Compound, Symmetry, Case, Functional, Remark, Result, expt.
Cr3Sn, "Pm-3n, #223", -, PBEsol, -, formation energy 0.2 eV/atom, -
C6H6In2F2O4, "P-1, #2", at p = 1 GPa, HSE06+D3, -, electron effective mass 0.90 m_e, -
CaPbTe2, "P4/mmm, #123", -, r2SCAN, -, electron effective mass 0.15 m_e, -
BaLaNS, "Pca2_1, #29", -, CAM-B3LYP, -, calculated band gap 5.1 eV, -
LuNiAl2, Cmcm, -, r2SCAN, -, formation energy -0.7 eV/atom, -
α-carbon tetrafluoride, "C2/c, #15", at p = 1.5 GPa, PBEsol+D3(BJ), -, calculated smallest direct gap 11.18 eV, -
YPdGa, "P-62m, #189", "biaxial ε∥ = -1.6%, (0001) plane", r2SCAN, doubtful, density of states within about 0.2 eV of the Fermi level 0.647 states/eV per atom; energy relative to the unstrained cell 4.665 meV/atom, -
MnCu2, P21/m, -, SevenNet-l3i5 (machine-learned potential), doubtful: it relaxed to a cell whose proportions differ from the given one's by over 8%, bulk modulus 96 GPa, -
Pt2Ni, "Cmcm, #63", using the Ir2Ni cell parameters, AM05, -, magnetic moment 0.4 μB/atom, -
SnFBr, "C2/m, #12", -, optB88-vdW, -, hole mass (harmonic mean over directions) 0.765 m_e, -
Y2CoNi3Si4, "P-4m2, #115", "biaxial ε∥ = +0.5%, (100) plane", r2SCAN, -, magnetic moment 0.1 μB/atom, -
RuCoNi2Al6, P3m1, -, PBEsol, -, lowest optical phonon at the zone centre (negative if imaginary) 99.95 cm⁻¹, -
MnRh2In4, "P4/mmm, #123", -, BLYP, -, magnetic moment 0.0 μB/atom, -
arsenic monosulfide, "C2/c, #15", -, LDA, -, volume 22 Å³/atom, volume = 25.36 Å³/atom (diffraction)
AlB5N3Sb3, Amm2, -, OFR2, doubtful: it includes the strain energy of another functional's geometry, formation energy 0.2 eV/atom, -
CsVAs2O7, "C2, #5", "biaxial ε∥ = +4.5%, (010) plane", WC, -, magnetic moment 0.2 μB/atom, -
Co3Rh5, P4/mmm, -, r2SCAN+rVV10, doubtful: it includes the strain energy of another functional's geometry, formation energy 0.1 eV/atom, -
Pb3Hg2S4Te, "R3m, #160", -, PBEsol, -, density of states within about 0.2 eV of the Fermi level 0.102 states/eV per atom, -
ordered Sn0.5Ge0.2Si0.3, "Imm2, #44", -, MACE-MPA-0 (machine-learned potential), -, bulk modulus 55 GPa, -
RuWO5, Amm2, +1.5% biaxial strain in the (100) plane, PBEsol+DMFT, -, largest lasting moment of a d shell in the paramagnet 0.184 μB; largest instantaneous moment of a d shell 1.547 μB; mass enhancement of the quasiparticles 1.188, -
ordered MgS0.125Se0.875, "P3m1, #156", "biaxial ε∥ = -1.5%, (0001) plane", HSE06, -, calculated band gap 3.7 eV, -
NpS, Fm-3m, +2.4% biaxial strain in the (001) plane, PBEsol, doubtful, energy relative to the unstrained cell 19.74 meV/atom, -
InB3N4, Amm2, "+1.5% biaxial strain in the (010) plane, other dimensions held", HSE06, -, calculated band gap 2.0 eV, -
MgAu2F8, "I422, #97", -, PET-MAD-S 1.6 (machine-learned potential), -, lowest optical phonon at the zone centre (negative if imaginary) 57.25 cm⁻¹, -
C18H12As4, "P-1, #2", -, LDA, doubtful: it includes the strain energy of another functional's geometry, formation energy 0.3 eV/atom, -
ordered MgCd0.25Hg0.75LaIn, "P-43m, #215", -, HSE06, -, calculated band gap 0.0 eV, -
reidite (zirconium silicate), "I4_1/a, #88", -, rigid-ion Morse (force field), -, volume 10 Å³/atom, volume = 10.09 Å³/atom (diffraction)
AuPd2CuSn2, "P3m1, #156", -, PET-OMat-S (machine-learned potential), -, formation energy -0.3 eV/atom, -
Hf5C4O, "R-3m, #166", uniaxial strain ε = -3% along [11-20], r2SCAN+D3(BJ)-ATM+SOC, -, density of states within about 0.2 eV of the Fermi level 0.269 states/eV per atom, -
Sr2SBr2, "R-3m, #166", -, rev-vdW-DF2, -, hole mass (harmonic mean over directions) 0.886 m_e; shear modulus (Hill average) 11.01 GPa; Young's modulus (Hill average) 27.94 GPa; elastic constant C11 49.96 GPa; elastic constant C12 13.38 GPa, -
La2Zr2Se7, "Fd-3m, #227", -, SevenNet-l3i5 (machine-learned potential), -, formation energy -1.6 eV/atom, -
ordered Mg0.25Cd0.5Hg0.25S0.25Te0.75, "Pm, #6", -, LDA, doubtful: it includes the strain energy of another functional's geometry, formation energy -0.5 eV/atom, -